{"formula": "NiAu2Si", "sg": "I4/mmm", "xc": "MACE-MPA-0 (machine-learned potential)", "remark": "without LO-TO splitting", "top optical phonon [cm-1]": 181}
{"formula": "rutile titania", "xc": "GFN1-xTB (tight binding)", "remark": "without LO-TO splitting", "top optical phonon [cm-1]": 669, "lab value": "highest zone-centre phonon = 826 cm⁻¹ (rutile, Raman-active B2g mode)"}
{"formula": "argutite (germania)", "xc": "rigid-ion Morse (force field)", "remark": "without LO-TO splitting", "top optical phonon [cm-1]": 974, "lab value": "highest zone-centre phonon = 873 cm⁻¹ (rutile-type, 300 K, micro-Raman spectroscopy)"}
{"formula": "MgY2ScP", "sg": "P4/mmm", "xc": "DFT (r2SCAN)", "remark": "without LO-TO splitting", "top optical phonon [cm-1]": 454}
{"formula": "Al2Se2Te", "sg": "Immm", "xc": "DFT (LDA)", "remark": "without LO-TO splitting", "top optical phonon [cm-1]": 324}
{"formula": "Ba2Sb", "sg": "Fm-3m", "xc": "DFT (PBEsol)", "remark": "without LO-TO splitting", "top optical phonon [cm-1]": 108}
{"formula": "Au4SnSiBi4", "sg": "Pm", "case": "ε_biax = +1.5% in the (001) plane, all other strains zero", "xc": "DFT (r2SCAN)", "remark": "without LO-TO splitting", "top optical phonon [cm-1]": 304}
{"formula": "cadmium tin arsenide (CdSnAs2)", "sg": "P-4m2", "case": "under biaxial strain of +2.4% in the (001) plane", "xc": "DFT (r2SCAN)", "remark": "without LO-TO splitting", "top optical phonon [cm-1]": 214}
{"formula": "Nb2IrCo3", "sg": "R-3m", "xc": "DFT (PBEsol)", "remark": "without LO-TO splitting", "top optical phonon [cm-1]": 355}
{"formula": "Sc2AlF9", "sg": "P-3m1", "case": "ε_biax = -2.4% in the (0001) plane, all other strains zero", "xc": "DFT (r2SCAN)", "remark": "without LO-TO splitting", "top optical phonon [cm-1]": 758}
{"formula": "Mg2NiZn3", "sg": "R-3m", "xc": "DFT (r2SCAN)", "remark": "without LO-TO splitting", "top optical phonon [cm-1]": 300}
{"formula": "CsLaTi2O6", "sg": "C2/m", "xc": "DFT (PBEsol)", "remark": "without LO-TO splitting", "top optical phonon [cm-1]": 804}
{"formula": "L12 Pt3Ag", "xc": "PET-OMat-S (machine-learned potential)", "remark": "without LO-TO splitting", "top optical phonon [cm-1]": 186}
{"formula": "Nb2IrCo5", "sg": "Amm2", "xc": "DFT (PBEsol)", "remark": "without LO-TO splitting", "top optical phonon [cm-1]": 289}
{"formula": "RuSn2", "sg": "I4/mcm", "case": "-0.8% biaxial strain in the (100) plane", "xc": "DFT (r2SCAN)", "remark": "without LO-TO splitting", "top optical phonon [cm-1]": 236}
{"formula": "VMo", "sg": "Pm-3m", "xc": "hybrid DFT (HSE06)", "remark": "without LO-TO splitting", "top optical phonon [cm-1]": 307}
{"formula": "AgCuAl2", "sg": "R3m", "xc": "PET-OMat-S (machine-learned potential)", "remark": "without LO-TO splitting", "top optical phonon [cm-1]": 294}
{"formula": "CrAg8", "sg": "I4/mmm", "xc": "DFT (r2SCAN)", "remark": "without LO-TO splitting", "top optical phonon [cm-1]": 176}
{"formula": "Sn3PbSi2", "sg": "Imm2", "case": "on the lattice of Sn3GeSi2", "xc": "DFT (PBEsol)", "remark": "without LO-TO splitting", "top optical phonon [cm-1]": 358}
{"formula": "Pb2GeSn", "sg": "R-3m", "xc": "HISS", "remark": "without LO-TO splitting", "top optical phonon [cm-1]": 248}
{"formula": "K2HgSnSe4", "sg": "I-42m", "case": "under biaxial strain of +3% in the (001) plane", "xc": "DFT (PBEsol)", "remark": "without LO-TO splitting", "top optical phonon [cm-1]": 230}
{"formula": "Au4In7Cu", "sg": "P-43m", "xc": "hybrid DFT (HSE06)", "remark": "without LO-TO splitting", "top optical phonon [cm-1]": 159}
{"formula": "lanthanum tungsten nitride (LaWN3)", "sg": "Pmc21", "xc": "DFT (r2SCAN)", "remark": "without LO-TO splitting", "top optical phonon [cm-1]": 963}
{"formula": "GaCl", "sg": "Cmcm", "case": "+1.6% uniaxial strain along [001]", "xc": "DFT (LDA)", "remark": "doubtful: it relaxed to a cell whose proportions differ from the given one's by over 8%; without LO-TO splitting", "top optical phonon [cm-1]": 311}
{"formula": "AgGa3As2S2", "sg": "P-4m2", "xc": "DFT (r2SCAN)", "remark": "without LO-TO splitting", "top optical phonon [cm-1]": 336}
{"formula": "Pt7Cu", "sg": "Fm-3m", "xc": "DFT (PBEsol)", "remark": "without LO-TO splitting", "top optical phonon [cm-1]": 212}
{"formula": "Al4NP2Sb", "sg": "P-4m2", "case": "under biaxial strain of -0.8% in the (110) plane", "xc": "DFT (r2SCAN)", "remark": "without LO-TO splitting", "top optical phonon [cm-1]": 502}
{"formula": "Sc2HfIr2", "sg": "P-3m1", "xc": "DFT (PBEsol)", "remark": "without LO-TO splitting", "top optical phonon [cm-1]": 258}
{"formula": "Cd4HgSe5", "sg": "R3m", "case": "at 8 GPa", "xc": "Stillinger-Weber (force field)", "remark": "without LO-TO splitting", "top optical phonon [cm-1]": 287}
{"formula": "Li2ScBO4", "sg": "I-4", "xc": "DFT (PBEsol)", "remark": "without LO-TO splitting", "top optical phonon [cm-1]": 828}
{"formula": "Cs2MoOF5", "sg": "I4mm", "xc": "DFT (PBEsol)", "remark": "without LO-TO splitting", "top optical phonon [cm-1]": 936}
{"formula": "NaScBi2O6", "sg": "R3", "case": "+3% biaxial strain in the (0001) plane, other dimensions held", "xc": "DFT (PBEsol)", "remark": "without LO-TO splitting", "top optical phonon [cm-1]": 503}